## Cd2Zn2S3Te (space group P3m1, No. 156)
HSE06 results
calculated band gap Eg: 0.4 eV

## MgHfFe2Pt2 (space group Imm2), -1% biaxial strain in the (001) plane
MACE-MPA-0 (machine-learned potential) results
cell volume per atom: 16 Å³ per atom

## orthorhombic perovskite BaPbO3
PBE results
cell volume per atom: 16 Å³ per atom
measured: volume 15.44 Å³/atom (diffraction)

## NiIBr, atomically thin sheet, +2% biaxial strain in its plane
HSEsol results
remark: doubtful
E_vac − E_CBM: 3.8 eV

## Ge5Si (space group P3m1, No. 156), -1% biaxial strain in the (0001) plane
PET-MAD-S 1.6 (machine-learned potential) results
lowest Γ-point phonon frequency excluding acoustic modes (imaginary reported as negative): 57.36 cm-1

## PtBrCl (space group Cc), +1% biaxial strain in the (010) plane
rev-vdW-DF2 results
calculated band gap Eg: 0.6 eV

## InP3 (space group R-3m), at 2 GPa
PBEsol+D3(BJ) results
mean density of states in a window of roughly ±0.2 eV centred on EF: 0.131 states/eV per atom

## Hf2ZrTiO8 (space group R3m, No. 160)
r2SCAN results
effective mass of electrons: 2.77 mₑ